| Crystal | Symmetry | Case | measured | Functional | Volume [Å^3/atom] |
|---|---|---|---|---|---|
| Cd5Mg2Te7 | R3m, No. 160 | +0.75% (0001) biaxial strain | - | PET-MAD-S 1.6 (machine-learned potential) | 35.0 |
| Mg2Pb2S3Se | Cmm2 | - | - | GAM | 30.7 |
| HfCuGa2 | Cmcm | at 8 GPa | - | r2SCAN meta-GGA | 14.8 |
| Zr3TiS8 | P-43m | - | - | DFT (PBEsol) | 19.5 |
| Ba3SiSe | Imma | - | - | HSE06 hybrid DFT | 43.4 |
| CCl3F3Si | C2/m, No. 12 | - | volume = 21.24 Å³/atom (diffraction) | HSE06+D3 | 22.0 |
| MoSi3C4 | Amm2, No. 38 | external pressure of 6 GPa | - | r2SCAN meta-GGA | 10.8 |
| Ni2CoNb3Si3 | P3m1, No. 156 | +1% (0001) biaxial strain | - | r2SCAN meta-GGA | 15.1 |